In3SbO7 (Cmcm) was studied in DFT-HSE06, where its theoretical E_g^dir equals 2.51 eV, its theoretical band-gap energy (incl. SOC) equals 2.34 eV, its crystal density equals 7.21 g cm⁻³ and its energy above the convex hull of competing phases equals 64 meV per atom.

CaSr4O5 (I4/m, #87) was studied in DFT-HSE06, where its theoretical E_g^dir equals 4.98 eV and its theoretical band-gap energy (incl. SOC) equals 4.86 eV.

Within DFT-HSE06, MgRb2Br4 (I4/mmm, #139) is found to have a theoretical E_g^dir of 5.29 eV.

Experimentally, YAl3B4O12 (R32) has an optical gap of 7.29 eV (vacuum-ultraviolet transmission cutoff). YAB (YAl3B4O12) (R32, #155) was studied in DFT-HSE06, where its theoretical E_g^dir equals 7.42 eV.

Mg3CuO4 (I4/mcm, #140) was studied in DFT-HSE06, where its theoretical E_g^dir equals 2.61 eV.

Within DFT-HSE06, MgCdO2 (P3m1) is found to have a theoretical E_g^dir of 2.26 eV.

Within DFT-HSE06, Mg4Bi2O9 (P-3c1, #165) is found to have a theoretical E_g^dir of 3.03 eV, a crystal density of 6.40 g cm⁻³ and an energy above the convex hull of competing phases of 20 meV per atom.

PdLu2O4 (Cmce, #64) was studied in DFT-HSE06, where its theoretical E_g^dir equals 2.11 eV and its theoretical band-gap energy (incl. SOC) equals 2.03 eV.